Cu4Ag3Sn3 in P3m1, -4.5% biaxial strain in the (0001) plane by DFT (r2SCAN) => volume per atom 18.1 Å^3/atom
Mg$_6$La$_2$SiGe in Amm2 by hybrid DFT (HSE06) => volume per atom 24.3 Å^3/atom
SnSSe in P6$_3$mc by DFT (LDA) (remark: doubtful: it relaxed to a cell whose proportions differ from the given one's by over 8%) => volume per atom 22.8 Å^3/atom
MnBa$_3$Sb$_2$O$_6$ in P$\bar{3}$m1, at a pressure of 9 GPa by DFT (r2SCAN) => volume per atom 15.8 Å^3/atom
CaYSeS in P4mm by DFT-PBEsol => volume per atom 22.4 Å^3/atom
intermetallic V$_2$MoFe in Fm$\bar{3}$m by DFT (r2SCAN) => volume per atom 12.9 Å^3/atom
Li3PO4 in Pnma by DFT (r2SCAN) => volume per atom 9.8 Å^3/atom [observed: volume = 9.89 Å³/atom (diffraction)]
Pt$_3$VSe$_6$Te$_2$ in P3m1 by rev-vdW-DF2 => volume per atom 21.8 Å^3/atom
tantalum vanadium tungsten silicide TaV$_2$W$_2$Si$_{10}$ in I4/mmm by DFT (r2SCAN) => volume per atom 13.3 Å^3/atom
lithium sodium lead chloride LiNaPb$_2$Cl$_6$ in R3, R3 atomic arrangement with 38% mixed pairs by PET-OMAD-S (machine-learned potential) => volume per atom 26.6 Å^3/atom
niobium vanadium oxide NbV$_3$O$_{10}$ in P1, at a pressure of 1.5 GPa by hybrid DFT (HSE06) => volume per atom 12.7 Å^3/atom
rubidium potassium sodium antimonide RbKNaSb in P$\bar{6}$m2 by DFT-PBEsol => volume per atom 38.5 Å^3/atom
magnesium lead tin telluride MgPb$_3$SnTe$_5$ in R3m, R3m atomic arrangement with 29% mixed pairs by MACE-MPA-0 (machine-learned potential) => volume per atom 33.1 Å^3/atom
UNi4In in F-43m by DFT-PBEsol => volume per atom 13.8 Å^3/atom
intermetallic Ru$_4$IrNi in P3m1 by DFT (r2SCAN) => volume per atom 13.2 Å^3/atom
ZrPdCuTl in F-43m by DFT-PBEsol => volume per atom 17.1 Å^3/atom
C6H6GaIO2 in P-1 by r2SCAN+D3(BJ) => volume per atom 12.4 Å^3/atom
MnTeS$_2$ in R$\bar{3}$m, (0001) plane strained biaxially by -1% by DFT (r2SCAN) (remark: doubtful) => volume per atom 21.7 Å^3/atom
indium chromium oxide InCrO$_2$ in C2/m, (010) plane strained biaxially by -0.75% by DFT (r2SCAN) => volume per atom 12.5 Å^3/atom
AlB$_2$N$_2$Sb in P3m1 by BLYP => volume per atom 12.1 Å^3/atom
Zn$_2$Be$_2$STe$_3$ in Pmm2 by MACE-MPA-0 (machine-learned potential) => volume per atom 23.9 Å^3/atom
tungsten titanium carbide WTi$_4$C$_5$ in R3m by DFT-PBEsol => volume per atom 11.2 Å^3/atom
intermetallic Rh$_2$HgGa in P4$_2$/mmc by SevenNet-0 (machine-learned potential) => volume per atom 16.0 Å^3/atom
PtCo2PdNi4 in Pmmm by MACE-MPA-0 (machine-learned potential) => volume per atom 12.2 Å^3/atom